LaPd$_{2}$Ga$_{3}$ (P6/mmm) / r²SCAN, with independent particles / thin-film extinction coefficient (k) at λ = 193 nm: 2.16 / 193 nm refractive index (RI) of the film: 1.52
SnH6S2Cl6 (P213), (111) surface / r²SCAN+rVV10 / E$_{surf}$: 0.12 J/m^2
Zn7Al (P-6m2) / r²SCAN+rVV10 / shear modulus of elasticity: 32 GPa / modulus of elasticity in tension: 86 GPa
Mn$_{3}$Ni$_{7}$Ge$_{2}$ (I4/mmm) / r2SCAN / maximum atomic magnetic moment μ$_{max}$: 3.73 Bohr magnetons / saturation magnetization: 1.27 T / magnitude of the spin polarization at the Fermi level: 14 % / FM stabilisation energy against the most favourable competing order: 30 meV per magnetic atom
BaHgO$_{2}$ (R$\bar{3}$m) / Boltzmann equation in r²SCAN / off-diagonal fraction κ$_{OD}$/κ$_{L}$ at 300 K (BTE, r2SCAN): 1.64 % / lattice thermal conductivity anisotropy ratio κ$_{max}$/κ$_{min}$ at 300 K (BTE, r2SCAN): 1.67 / lowest principal lattice thermal conductivity at 300 K from the phonon Boltzmann equation with r2SCAN force constants: 5.91 W/(m·K) / mean relative phonon linewidth at 300 K (BTE, r2SCAN): 3.51 % / directionally averaged lattice contribution to the thermal conductivity at 300 K (DFT, r2SCAN): 7.2 W/(m·K)
Cu$_{3}$V$_{2}$O$_{8}$ (P$\bar{1}$) / r²SCAN+U / volume per atom: 10.6 Å3/atom [measured: volume 11.98 Å³/atom (diffraction)]
OsAl3 (P42/mnm) / r2SCAN / shear modulus of elasticity: 81 GPa / modulus of elasticity in tension: 203 GPa
In$_{3}$S$_{4}$ (Fd$\bar{3}$m) / anisotropic Eliashberg theory in r²SCAN / r2SCAN superconducting critical temperature from the anisotropic Eliashberg equations with any spin–orbit coupling (SOC) correction applied: 13.0 K